| crystal | symmetry | case | method | remark | highest zone-center phonon [cm-1] | experiment |
|---|---|---|---|---|---|---|
| rock-salt InAs | Fm-3m | - | HISS | without LO-TO splitting | 107 | InAs (zinc blende, F-43m): highest zone-centre phonon 218.7 cm⁻¹ (300 K, micro-Raman backscattering) |
| TiNb5 | C2/m | - | r²SCAN | without LO-TO splitting | 207 | - |
| InGa3PSb2As | Pmm2 | -1% strain applied along the [001] axis | SevenNet-l3i5 (machine-learned potential) | without LO-TO splitting | 317 | - |
| KBrCl2 | R-3m | - | vdW-DF-cx | without LO-TO splitting | 264 | - |
| CsO4I | F-43m | - | LDA | without LO-TO splitting | 782 | - |
| Cu2ZnBr4 | P-42m | P = 3 GPa | PBEsol+D3(BJ)-ATM | without LO-TO splitting | 237 | - |
| SrAs2 | P21/m | - | PET-OMat-S (machine-learned potential) | without LO-TO splitting | 222 | - |
| CsAgF5 | C2/m | on the lattice of FrAgF5 | PET-MAD-S 1.6 (machine-learned potential) | without LO-TO splitting | 596 | - |